{"compound": "PbS", "space_group": "P42/mmc, no. 131", "measured": "PbS (Fm-3m): volume = 26.06 Å³/atom (250 K, diffraction)", "method": "r2SCAN", "mean atomic volume [A^3/atom]": 32.5}
{"compound": "AuCu3-type YIn3", "measured": "volume = 24.33 Å³/atom (diffraction)", "method": "PBEsol", "mean atomic volume [A^3/atom]": 23.8}
{"compound": "YRu2P2", "space_group": "I4/mmm, no. 139", "method": "PBEsol", "mean atomic volume [A^3/atom]": 15.3}
{"compound": "zinc-blende InN", "measured": "InN (P63mc): volume = 15.39 Å³/atom (diffraction)", "method": "PBE", "mean atomic volume [A^3/atom]": 16.0}
{"compound": "rhombohedral Al4C3", "space_group": "R-3m, no. 166", "system": "+1.5% [0001] uniaxial strain", "measured": "unstrained Al4C3 (R-3m): volume = 11.42 Å³/atom (diffraction)", "method": "PET-OMat-S (machine-learned potential)", "mean atomic volume [A^3/atom]": 11.8}
{"compound": "B2 VRu", "measured": "volume = 13.37 Å³/atom (diffraction)", "method": "r2SCAN", "mean atomic volume [A^3/atom]": 13.3}
{"compound": "sphalerite ZnTe", "measured": "volume = 28.22 Å³/atom (diffraction)", "method": "PBE+D4", "mean atomic volume [A^3/atom]": 28.2}
{"compound": "MoPt", "space_group": "Pmma", "method": "PET-OMAD-S (machine-learned potential)", "mean atomic volume [A^3/atom]": 14.9}
{"compound": "AlB2-type YB2", "measured": "volume = 12.12 Å³/atom (diffraction)", "method": "PET-OMat-S (machine-learned potential)", "mean atomic volume [A^3/atom]": 12.1}
{"compound": "YNi2B2C", "space_group": "I4/mmm", "method": "PBEsol", "mean atomic volume [A^3/atom]": 10.6}
{"compound": "Li3Zn2", "space_group": "R-3m", "method": "PBEsol", "mean atomic volume [A^3/atom]": 14.6}
{"compound": "rock-salt SrS", "system": "at a pressure of 8 GPa", "measured": "SrS (Fm-3m) at ambient pressure: volume = 27.26 Å³/atom (diffraction)", "method": "PET-OMat-S (machine-learned potential)", "mean atomic volume [A^3/atom]": 24.5}